rev-vdW-DF2 predicts that a neutral Te vacancy (V_{Te}) (site 4 of 4) in Mo1 Se1 Te1 (Cm) (24-atom cell, from the pure elements) has a defect formation enthalpy ΔH_f of 2.75 eV.
When Ga0.5Al1.5O3 (alloy, R-3c) is measured, the band gap is 7.88 eV (film, XPS energy-loss onset). hybrid DFT (HSE06) predicts that a (11-20)-oriented ordered Ga0.5Al1.5O3 surface (R-3) (9.8 Å film) has a calculated bandgap of 5.22 eV.
PET-OMAD-S (machine-learned potential) predicts that the (0001) surface of hcp Ru (P63/mmc) (6.4 Å film) has a γ_surf of 2.88 J/m2.
DFT (r2SCAN) gives a (110)-oriented C1 N4 Ta2 V3 surface (I4/mmm) (6.3 Å film) (remark: doubtful: it includes the strain energy of another functional's geometry) a γ_surf of 1.33 J/m2.
PET-MAD-S 1.6 (machine-learned potential) predicts that As2 In4 N1 Sb1 (P1) has an average volume per atom of 26.2 Å³/atom.
DFT (r2SCAN) gives a (11-20)-oriented In1 O3 Sc1 surface (P3m1) (8.4 Å film) an ionisation energy of 6.09 eV.
DFT (PBEsol) predicts that neutral antisite Se on the Ga sublattice (Se_{Ga}) in a sheet of Ga1 Se1 (36-atom cell) (remark: doubtful) has a workfunction of 5.07 eV.
hybrid DFT (HSE06) predicts that AlInO3 (R3c) has a calculated largest gap near E_F of 4.084 eV and a calculated gap between the highest occupied and lowest unoccupied levels of 4.084 eV.
DFT (PBEsol) predicts that Al1 Si1 Ti1 (Pm) has a crystal density of 3.860 g/cm^3, a mean nearest-neighbour distance of 2.591 Å, an avg. distance from Si to its 8 NNs of 2.657 Å and an avg. distance from Al to its 8 NNs of 2.669 Å.
DFT-LDA gives ordered CdS0.25Te0.75 (Pmm2) (remark: doubtful) a reciprocal of the direction-averaged inverse hole effective mass of 0.126 m_0.
DFT (PBEsol) predicts that a (100)-oriented As1 Ba1 P1 Rh2 surface (I4mm) (5.9 Å film) has a workfunction of 3.95 eV.
DFT (PBEsol) gives the (110) surface of VNiP (F-43m) (9.5 Å film) a γ_surf of 1.62 J/m2.
r²SCAN+D3(BJ) predicts that P substituting for Se (site 4 of 4) in InGa3Se4 (P3m1) (1 in 16) (remark: doubtful: the moment doesn't fit the electron count, so bands are partly filled on this k-mesh) has a calculated largest gap near E_F of 0.700 eV and a calculated gap between the highest occupied and lowest unoccupied levels of 0.000 eV.
HSEsol gives Ag4 O1 S1 (P-43m) a calculated bandgap of 1.76 eV.
DFT (r2SCAN) gives Hf1 N6 Ti1 Zr4 (Cm) a ΔE_f of -1.86 eV/atom.
DFT (r2SCAN) predicts that neutral interstitial C (C_{i}) in C2 Mo1 Nb1 (P-3m1) (36-atom cell, from the pure elements) has a defect formation enthalpy ΔH_f of 1.82 eV.
DFT (r2SCAN) gives neutral antisite Cd on the Sc sublattice (Cd_{Sc}) in Cd3 Sc1 (P63/mmc) (24-atom cell) an average displacement of first-nearest-neighbor atoms away from the defect site of -0.001 Å and a maximum atomic displacement in the host lattice of 0.089 Å.
DFT (PBE) predicts that a (111)-oriented Al3 Zn1 surface (Pm-3m) (9.3 Å film) (remark: doubtful) has a DOS within ~0.2 eV of E_F of 0.403 states/eV per atom.
DFT (PBEsol) predicts that Bi substituting for Ta in TiTaO4 (Cmmm) (under -1% of biaxial strain in the (100) plane ({110} on the underlying tetragonal axes), 1 in 4) (remark: doubtful) has a ΔE_sub of 4.80 eV.
r²SCAN+SOC predicts that a (11-20)-cut slab of C1 S1 Ta2 (about 8 Å thick (on the ordered crystal's own axes)) has a workfunction of 4.03 eV.
DFT (PBEsol) gives a (110)-oriented Al2 Ru1 surface (Fm-3m) (4.1 Å film) (remark: doubtful: it includes the strain energy of another functional's geometry) a γ_surf of 1.65 J/m2.
revPBE+D3(BJ) gives a (11-20)-oriented Bi1 Na1 S2 surface (R-3m) (12.0 Å film) an ionisation energy of 4.67 eV.
DFT (r2SCAN) predicts that a neutral Si vacancy (V_{Si}) in ordered Ge0.875Si0.125 (P3m1) (32-atom cell, Ge-rich) (remark: doubtful: it includes the strain energy of another functional's geometry) has a defect formation enthalpy ΔH_f of 2.73 eV.
r²SCAN+rVV10 predicts that Fe1 Ge1 Ni2 (P4/mmm) (remark: not the ground state) has a DOS within ~0.4 eV of E_F of 0.607 states/eV per atom, a spin polarisation in the vicinity of the Fermi level of -22.31 % and a largest on-site spin moment of 2.621 Bohr magnetons.
When GaP (F-43m) is measured, the electron affinity is 3.61 eV. DFT (PBE) predicts that the (10-10) surface of wurtzite GaP (P63mc) (6.7 Å film) has an electron affinity χ of 3.77 eV.
DFT (PBE) gives a neutral Ti vacancy (V_{Ti}) in C1 Mo2 N1 Ti2 (I-4m2) (30-atom cell) an average displacement of first-nearest-neighbor atoms away from the defect site of -0.048 Å and a maximum atomic displacement in the host lattice of 0.106 Å.
DFT (r2SCAN) gives S incorporated on the N sublattice (S_{N}) (site 6 of 6) in Hf2 N6 Ta3 Zr1 (P3m1) (1 in 24) a DOS within ~0.4 eV of E_F of 0.287 states/eV per atom.
DFT (PBEsol) gives a (110)-oriented As1 Nb1 surface (I41md) (7.3 Å film) a workfunction of 4.10 eV.
DFT (PBEsol) gives a (100)-oriented Ag3 P1 S4 surface (Pmn21) (7.5 Å film) a γ_surf of 0.30 J/m2.
Stillinger-Weber (force field) gives Hg2TeSe (P-4m2) an average volume per atom of 30.8 Å³/atom.
SevenNet-l3i5 (machine-learned potential) predicts that neutral antisite In on the Cu sublattice (In_{Cu}) in Ag1 Cu1 In4 (I422) (24-atom cell, from the pure elements) has a defect formation enthalpy ΔH_f of 0.25 eV.
PET-OMat-S+D3(BJ) (machine-learned potential) predicts that Mg4Sn2SiGeN8 (P1) has a Voigt–Reuss–Hill shear modulus of 68.66 GPa, a Young's modulus (Voigt–Reuss–Hill average) of 177.0 GPa, a maximum zone-centre vibrational frequency of the computational cell of 776.2 1/cm, an energy relative to the composition-weighted average of Mg2SnSiN4 and Mg2SnGeN4 in their Pc forms of 1.003 meV per atom, a Poisson's ratio (Voigt–Reuss–Hill average) of 0.289 and a polycrystalline P-wave velocity of 7.152 km s⁻¹.